Computed values

beta-sodium hexafluoroarsenate, on the lattice of NaPF6 by PBE0@PBE → theoretical VBM–CBM gap 8.74 eV
monoclinic ordered CdS0.5Te0.5 (space group Cm), +2% biaxial strain in the (010) plane by r²SCAN → V/N 30.7 Å3/atom
rhombohedral LiVO2 (space group R-3m), -2% uniaxial strain along [0001] by PET-OMAD-S (machine-learned potential) (remark: without LO-TO splitting) → highest Γ-point phonon frequency 615 cm^-1
full-Heusler NbFe2Al, +1.5% biaxial strain in the (001) plane by PET-OMat-S (machine-learned potential) (remark: without LO-TO splitting) → highest Γ-point phonon frequency 333 cm^-1
MnZnTiO4 (space group Imma) by SevenNet-0 (machine-learned potential) → polycrystalline shear modulus in the Voigt-Reuss-Hill approximation 49.74 GPa, modulus of elasticity (Hill average) 133.7 GPa
cubic K2AgCrF6 (space group Fm-3m) by GGA-PBEsol → highest spin magnetic moment among all atomic sites 2.796 μ_B
monoclinic LaYTa2O8 (space group P2) by SevenNet-l3i5 (machine-learned potential) → formation energy from the elements -3.25 eV per atom
TaNbN2 (space group Imm2), -1.5% biaxial strain in the (001) plane by GGA-PBEsol → length of lattice vector a 2.842 Å, b-axis length 2.843 Å, unit cell dimension c 10.29 Å, crystallographic density D_x 12.06 g/cm³, average nearest-neighbor distance ⟨d_NN⟩ 2.181 Å, d_min(Nb–first shell) 2.185 Å
ordered InSe0.5S0.5, nanosheet, +1.5% biaxial strain in its plane by r²SCAN → electron band mass 0.22 mₑ
trigonal Al3As2Sb (space group P3m1), +1.5% biaxial strain in the (10-10) plane by GW (G0W0 from PBE) → theoretical direct gap E_g,dir 1.306 eV
NiAs-type platinum monobismuthide, at 3 GPa by GGA-PBEsol → V/N 22.1 Å3/atom; vs experiment: PtBi (P63/mmc) at ambient pressure: volume = 22.13 Å³/atom (diffraction)
cubic CuAl (space group Pm-3m), on the lattice of RhAl by WC → theoretical VBM–CBM gap 0.00 eV; vs experiment: unstrained CuAl (body-centered orthorhombic): band gap = 0 eV (metallic, no gap)